Calculated properties

A neutral As vacancy in tetragonal SrPd2SiAs [I4mm] (25-atom supercell, referenced to the pure elements) was studied in DFT-HSE06 (remark: doubtful: it includes the strain energy of another functional's geometry), where its ΔEf equals 2.0 eV. MgHgI2 [R-3m] was studied in DFT (LDA), where its mh* (harmonic average over directions) equals 1.421 m₀. Within DFT-r2SCAN, Ta substituting for V (site 3 of 4) in AgVO3 [P1] (1 in 8) is found to have a unit cell dimension a of 3.589 Å, a b lattice parameter of 8.065 Å, a c of 9.192 Å, an average of the 4 shortest interatomic distances from the doping site of 1.896 Å and a relative change in volume per atom of 1.536 %. Within MS0, tetragonal TaNb2Ge2 [P4/mbm] is found to have a density of electronic states g(E) within roughly 0.4 eV on either side of the Fermi level of 0.521 states/eV per atom. Sn substituting for As (next to 4 Ga) in orthorhombic In3Ga5As8 [Fmm2] (on 1 of 16 sublattice sites) was studied in DFT-HSE06 (remark: doubtful: it includes the strain energy of another functional's geometry), where its substitutional energy equals 1.8 eV. Within rev-vdW-DF2, neutral Ru on the Ga site (next to 3 Ru and 6 Sc) in hexagonal ScRuGa [P-62m] (27-atom supercell, referenced to the pure elements) (remark: doubtful: it includes the strain energy of another functional's geometry) is found to have a ΔEf of 1.4 eV. Within DFT-PBEsol, F substituting for O (site 1 of 2) in rhombohedral LaFeAl2O6 [R3] (16.7% F doping) (remark: not the ground state) is found to have a M_tot per cell of 4 μB and a maximum atom-resolved spin moment of 3.326 μB. Within r2SCAN+SOC, tetragonal In2GeSTe2(110) [I4mm] (film 5.9 angstroms in thickness) is found to have a work function φ of 4.1 eV. Within DFT-HSE06, the neutral N self-interstitial in triclinic YHf2Zr3N6 [P-1] (36-atom supercell, referenced to the pure elements) (remark: doubtful: it includes the strain energy of another functional's geometry) is found to have a ΔEf of 2.5 eV. Within LAK, tetragonal Rb2AgAuH6(100) [I4/mmm] (film 11.7 angstroms in thickness) is found to have a theoretical Eg (direct) of 3.101 eV. Within rVV10, tetragonal Mg5Se4Te(100) [I-4m2] (film 8.6 angstroms in thickness) is found to have an ionization energy of 5.6 eV. Within BEEF-vdW, a (11-20) film of Co3Cu (about 7 Å thick ({110} on the underlying cubic axes)) is found to have a theoretical electronic band gap of 0.0 eV. Pb substituting for Li in monoclinic Na2Li2RuO4 [C2/m] (on 1 of 6 sublattice sites) was studied in DFT-HSE06 (remark: not the ground state), where its theoretical electronic gap between occupied and empty levels equals 0.606 eV, its M_tot per cell equals 5 μB and its maximum atom-resolved spin moment equals 1.315 μB. Within OFR2, orthorhombic Sr6Zn5Al [Cmmm] (remark: doubtful: it includes the strain energy of another functional's geometry) is found to have a formation energy per atom of -0.1 eV per atom. Within DFT (LDA), Cd substituting for Ga in rhombohedral GaS (gallium monosulfide) [R-3m] (on 1 of 14 sublattice sites) (remark: doubtful: it includes the strain energy of another functional's geometry) is found to have a substitutional energy of 1.2 eV. Within DFT-r2SCAN, orthorhombic Rh2Sn [Pnma] is found to have a unit cell dimension a of 5.547 Å, a b lattice parameter of 4.224 Å, a c of 8.051 Å, a density ρ of 11.43 g/cm³, an average nearest-neighbor distance of 2.655 Å and a shortest interatomic contact of 2.643 Å. Measurements on it find a = 5.52, b = 4.221, c = 8.209 Å (diffraction, on the paper's own axes). Within DFT-PBEsol, the (10-10) surface of Hf3Rh2PdAl3 [P-62m] (6.2 Å film) is found to have a specific surface energy of 2.3 J/m². Within DFT-PBEsol, AgCuAu2Sn2 [Cmme] is found to have a density of electronic states g(E) within roughly 0.4 eV on either side of the Fermi level of 0.320 states/eV per atom, an isotropic shear modulus μ (Hill approximation) of 29.37 GPa, a VRH Young's modulus of 80.46 GPa, a VRH Poisson's ratio of 0.370, a polycrystalline longitudinal elastic wave velocity vl of 3.470 km s⁻¹ and an aggregate shear-wave velocity VS of 1.576 km s⁻¹. Within DFT-r2SCAN, Nb substituting for vanadium in orthorhombic MgVO3 [Cmcm] (on 1 of 8 sublattice sites) is found to have a unit cell dimension a of 5.267 Å, a b lattice parameter of 10.16 Å, a c of 5.254 Å, an average distance from the dopant site to its nearest neighbor of 1.774 Å and a relative change in volume per atom of 1.427 %. Within r2SCAN+rVV10, monoclinic Hf5S8Se2 [C2/m] is found to have an average volume per atom of 23 Å3/atom. Within DFT-PBEsol, the (010) surface of Mg5VO6 [C2/m] (4.5 Å film) (remark: doubtful) is found to have a work function φ of 3.1 eV. Within DFT-PBEsol, Rb2Cd2OSe2 [P-1] is found to have an average volume per atom of 27 Å3/atom. Within PET-OMAD-S (machine-learned potential), a neutral Te-on-Zn antisite (site 3 of 3) in CdZn3S2Te2 [Pm] (32-atom cell, from the pure elements) is found to have a ΔEf of 2.8 eV. A neutral Ta vacancy in trigonal VTaCSi [P-3m1] (32-site supercell) was studied in DFT-HSE06, where its density of electronic states g(E) within roughly 0.4 eV on either side of the Fermi level equals 0.297 states/eV per atom.